First-principles data

compound & space group & system & functional & remark & result & measured \\
\hline
monoclinic Pt₃Si₈Ti₅ & Pm, #6 & - & PET-OMAD-S (machine-learned potential) & - & Hill shear modulus 46.32 GPa; VRH-averaged elastic modulus E 125.3 GPa; Hill-averaged Poisson ratio 0.353; speed of sound (longitudinal, polycrystalline) 5.183 km s⁻¹; transverse acoustic velocity vT in polycrystalline form 2.471 km s⁻¹; Debye temperature from elastic constants 340.4 K & - \\
trigonal Cd₂HgTe₃ & P3m1, #156 & - & PET-OMat-S (machine-learned potential) & - & Hill shear modulus 13.09 GPa; VRH-averaged elastic modulus E 34.75 GPa; elastic modulus C11 55.02 GPa; elastic modulus C12 24.62 GPa; elastic modulus C13 21.00 GPa; elastic modulus C33 58.57 GPa & - \\
orthorhombic MoN₂Ta & Imm2, #44 & - & MACE-MPA-0 (machine-learned potential) & - & Hill shear modulus 160.4 GPa; VRH-averaged elastic modulus E 423.8 GPa; Hill-averaged Poisson ratio 0.321; speed of sound (longitudinal, polycrystalline) 7.098 km s⁻¹; transverse acoustic velocity vT in polycrystalline form 3.645 km s⁻¹; Debye temperature from elastic constants 555.3 K & - \\
tetragonal F₂STi & P4/mmm, #123 & on the lattice of HfSF2 & AM05 & - & Hill shear modulus 40.95 GPa; VRH-averaged elastic modulus E 95.15 GPa; elastic modulus C11 119.7 GPa; elastic modulus C12 0.39 GPa; elastic modulus C13 6.75 GPa & - \\
trigonal MoN₂Zr & P-3m1, #164 & - & SevenNet-0 (machine-learned potential) & - & Hill shear modulus 107.2 GPa; VRH-averaged elastic modulus E 291.2 GPa; elastic modulus C11 440.1 GPa; elastic modulus C12 224.7 GPa; elastic modulus C13 284.6 GPa; elastic modulus C33 732.8 GPa & - \\
chalcopyrite silver aluminum sulfide & I-42d, #122 & - & DFT-PBE & - & Hill shear modulus 12.80 GPa; VRH-averaged elastic modulus E 36.00 GPa; elastic modulus C11 82.44 GPa; elastic modulus C12 58.97 GPa; elastic modulus C13 55.99 GPa & - \\
tetragonal As₂In₃P & I-4m2, #119 & - & MACE-MPA-0 (machine-learned potential) & - & Hill shear modulus 23.10 GPa; VRH-averaged elastic modulus E 61.18 GPa; elastic modulus C11 95.29 GPa; elastic modulus C12 29.96 GPa; elastic modulus C13 48.95 GPa; elastic modulus C33 75.74 GPa & - \\
monoclinic ordered Sn₀.₂₅Si₀.₇₅O₂ & C2, #5 & - & rigid-ion Morse (force field) & - & Hill shear modulus 21.65 GPa; VRH-averaged elastic modulus E 37.68 GPa & - \\
rhombohedral AlGa₅InSb₇ & R3m, #160 & - & PET-MAD-S 1.6 (machine-learned potential) & - & Hill shear modulus 26.53 GPa; VRH-averaged elastic modulus E 67.05 GPa; elastic modulus C11 87.23 GPa; elastic modulus C12 29.23 GPa; elastic modulus C13 24.39 GPa; elastic modulus C33 95.39 GPa & - \\
trigonal AsB₆Sb₅ & P3m1, #156 & - & PET-OMat-S (machine-learned potential) & - & Hill shear modulus 84.38 GPa; VRH-averaged elastic modulus E 198.2 GPa; elastic modulus C11 220.2 GPa; elastic modulus C12 47.47 GPa; elastic modulus C13 34.72 GPa; elastic modulus C33 239.3 GPa & - \\
stishovite (SiO2) & P42/mnm & - & DFT-PBEsol & - & Hill shear modulus 209.4 GPa; VRH-averaged elastic modulus E 506.7 GPa; elastic modulus C11 418.2 GPa; elastic modulus C12 195.8 GPa; elastic modulus C13 185.7 GPa & shear modulus = 220.3 GPa (stishovite), Young's modulus = 531 GPa (ultrasonic sound velocities), C11 = 455 GPa (single crystal, Brillouin scattering), C12 = 211 GPa (stishovite (rutile structure), 298 K), C13 = 203 GPa (stishovite (rutile structure), 298 K) \\
V3GaO6 & R3 & - & MACE-MPA-0 (machine-learned potential) & doubtful & Hill shear modulus 13.14 GPa; VRH-averaged elastic modulus E 35.40 GPa; elastic modulus C11 102.7 GPa; elastic modulus C12 63.99 GPa; elastic modulus C13 10.92 GPa; elastic modulus C33 38.33 GPa & - \\
tetragonal ordered RbBr₀.₅I₀.₅ & P4/mmm, #123 & on the lattice of Cs2BrI & DFT (LDA) & - & Hill shear modulus 7.71 GPa; VRH-averaged elastic modulus E 19.64 GPa; elastic modulus C11 34.09 GPa; elastic modulus C12 4.56 GPa; elastic modulus C13 4.86 GPa & - \\
cubic gallium antimonide & - & - & DFT-PBE & - & Hill shear modulus 28.90 GPa; VRH-averaged elastic modulus E 71.60 GPa; elastic modulus C11 73.35 GPa; elastic modulus C12 31.81 GPa; elastic modulus C44 36.06 GPa; Hill-averaged Poisson ratio 0.239 & shear modulus = 34.2 GPa (isotropic average of measured elastic constants), Young's modulus = 76 GPa (cubic, 298 K), C11 = 88.87 GPa (single crystal, 293 K, ultrasonic), C12 = 40.2 GPa (zincblende, 300 K), C44 = 44.4 GPa, Poisson's ratio = 0.31 (zincblende) \\
orthorhombic NiPdSn₂ & Pmc2₁, #26 & - & PET-OMat-S (machine-learned potential) & - & Hill shear modulus 31.40 GPa; VRH-averaged elastic modulus E 85.16 GPa; Hill-averaged Poisson ratio 0.356; speed of sound (longitudinal, polycrystalline) 3.938 km s⁻¹; transverse acoustic velocity vT in polycrystalline form 1.862 km s⁻¹; Debye temperature from elastic constants 236.1 K & - \\
rock salt lead telluride & Fm-3m, #225 & - & optB88-vdW & - & Hill shear modulus 24.29 GPa; VRH-averaged elastic modulus E 61.02 GPa; elastic modulus C11 114.5 GPa; elastic modulus C12 5.20 GPa; elastic modulus C44 13.12 GPa & shear modulus = 22 GPa (cubic, polycrystal, 293 K), Young's modulus = 54.1 GPa (300 K, ultrasonic pulse-echo), C11 = 105.3 GPa (rock salt, 300 K), C12 = 8 GPa (cubic), C44 = 13.43 GPa (altaite, 298 K) \\
trigonal GaIn₂Sb₃ & P3m1, #156 & - & PET-OMat-S (machine-learned potential) & - & Hill shear modulus 18.81 GPa; VRH-averaged elastic modulus E 48.37 GPa; elastic modulus C11 66.30 GPa; elastic modulus C12 25.64 GPa; elastic modulus C13 19.93 GPa; elastic modulus C33 74.39 GPa & - \\
trigonal AuCo₂Cu₃Sn₆ & P312, #149 & - & MACE-MPA-0 (machine-learned potential) & - & Hill shear modulus 32.10 GPa; VRH-averaged elastic modulus E 85.16 GPa; elastic modulus C11 121.0 GPa; elastic modulus C12 69.11 GPa; elastic modulus C13 52.29 GPa; elastic modulus C33 147.6 GPa & - \\
monoclinic zirconia & C2/m, #12 & - & SevenNet-l3i5 (machine-learned potential) & - & Hill shear modulus 42.81 GPa; VRH-averaged elastic modulus E 117.6 GPa & ZrO2 (phase not stated): shear modulus = 95 GPa (ceramic, 298 K, dense, CaO-stabilised), Young's modulus = 210 GPa (approximate) \\
tetragonal Al₂GaInSb₄ & P-4m2, #115 & - & PET-OMAD-S+D3(BJ) (machine-learned potential) & - & Hill shear modulus 24.79 GPa; VRH-averaged elastic modulus E 64.23 GPa; elastic modulus C11 90.96 GPa; elastic modulus C12 23.54 GPa; elastic modulus C13 41.89 GPa; elastic modulus C33 73.75 GPa & - \\
monoclinic P₃TaVW & Cm, #8 & - & PET-OMAD-S (machine-learned potential) & - & Hill shear modulus 123.7 GPa; VRH-averaged elastic modulus E 308.8 GPa; Hill-averaged Poisson ratio 0.249; speed of sound (longitudinal, polycrystalline) 6.115 km s⁻¹; transverse acoustic velocity vT in polycrystalline form 3.537 km s⁻¹; Debye temperature from elastic constants 482.2 K & - \\
orthorhombic CoNiRuSi₆ & Imm2, #44 & - & PET-OMat-S (machine-learned potential) & - & Hill shear modulus 43.65 GPa; VRH-averaged elastic modulus E 120.2 GPa & - \\
rhombohedral ordered AlAs₀.₅Sb₀.₅ & R3m, #160 & - & SevenNet-l3i5 (machine-learned potential) & - & Hill shear modulus 22.85 GPa; VRH-averaged elastic modulus E 60.40 GPa; elastic modulus C11 86.10 GPa; elastic modulus C12 38.02 GPa; elastic modulus C13 39.99 GPa; elastic modulus C33 100.6 GPa & - \\
AlBNAs & Pmm2 & - & PET-OMat-S (machine-learned potential) & - & Hill shear modulus 49.44 GPa; VRH-averaged elastic modulus E 130.2 GPa; Hill-averaged Poisson ratio 0.317; speed of sound (longitudinal, polycrystalline) 6.617 km s⁻¹; transverse acoustic velocity vT in polycrystalline form 3.427 km s⁻¹; Debye temperature from elastic constants 492.1 K & - \\
InGa2P3 & I-4m2 & - & DFT-PBEsol & - & Hill shear modulus 43.91 GPa; VRH-averaged elastic modulus E 110.9 GPa; elastic modulus C11 144.6 GPa; elastic modulus C12 30.18 GPa; elastic modulus C13 57.83 GPa & - \\
rhombohedral ordered MgS₀.₅Se₀.₅ & R3m, #160 & - & PET-OMAD-S (machine-learned potential) & - & Hill shear modulus 14.60 GPa; VRH-averaged elastic modulus E 39.90 GPa; elastic modulus C11 73.50 GPa; elastic modulus C12 39.45 GPa; elastic modulus C13 35.48 GPa; elastic modulus C33 80.39 GPa & - \\
Heusler VNi2Sn & Fm-3m & - & PET-OMat-S (machine-learned potential) & not the ground state & Hill shear modulus 18.46 GPa; VRH-averaged elastic modulus E 53.23 GPa; elastic modulus C11 154.0 GPa; elastic modulus C12 151.9 GPa; elastic modulus C44 56.61 GPa; Hill-averaged Poisson ratio 0.442 & - \\
Cd3Zn3S5Se & P3m1 & - & PET-OMat-S (machine-learned potential) & - & Hill shear modulus 22.61 GPa; VRH-averaged elastic modulus E 59.91 GPa; elastic modulus C11 85.99 GPa; elastic modulus C12 43.03 GPa; elastic modulus C13 37.26 GPa; elastic modulus C33 106.9 GPa & - \\
cubic C₃Ge₅ & P-43m, #215 & - & DFT-PBE & - & Hill shear modulus 94.43 GPa; VRH-averaged elastic modulus E 225.0 GPa; elastic modulus C11 218.3 GPa; elastic modulus C12 72.99 GPa; elastic modulus C44 112.5 GPa; Hill-averaged Poisson ratio 0.191 & - \\
hexagonal diamond (carbon) & - & - & PET-MAD-S 1.6 (machine-learned potential) & - & Hill shear modulus 493.4 GPa; VRH-averaged elastic modulus E 1050 GPa; elastic modulus C11 1103 GPa; elastic modulus C12 83.82 GPa; elastic modulus C13 12.26 GPa; elastic modulus C33 1187 GPa & C (diamond, Fd-3m): shear modulus = 535 GPa (Voigt-Reuss-Hill average), Young's modulus = 1200 GPa (natural diamond) \\
orthorhombic TaW₇ & Cmmm, #65 & - & EAM (force field) & - & Hill shear modulus 142.6 GPa; VRH-averaged elastic modulus E 367.9 GPa; Hill-averaged Poisson ratio 0.290; speed of sound (longitudinal, polycrystalline) 5.046 km s⁻¹; transverse acoustic velocity vT in polycrystalline form 2.742 km s⁻¹; Debye temperature from elastic constants 360.9 K & - \\
zinc-blende CdSe & F-43m & - & PBE+D3(BJ) & - & Hill shear modulus 14.04 GPa; VRH-averaged elastic modulus E 38.58 GPa; elastic modulus C11 61.10 GPa; elastic modulus C12 45.62 GPa; elastic modulus C44 20.91 GPa & CdSe (F-43m): Young's modulus = 53 GPa (film, on GaSb (211)B substrate, nanoindentation); CdSe (P63mc): shear modulus = 15.29 GPa (polycrystal, 295 K, from pulse-echo speeds of sound) \\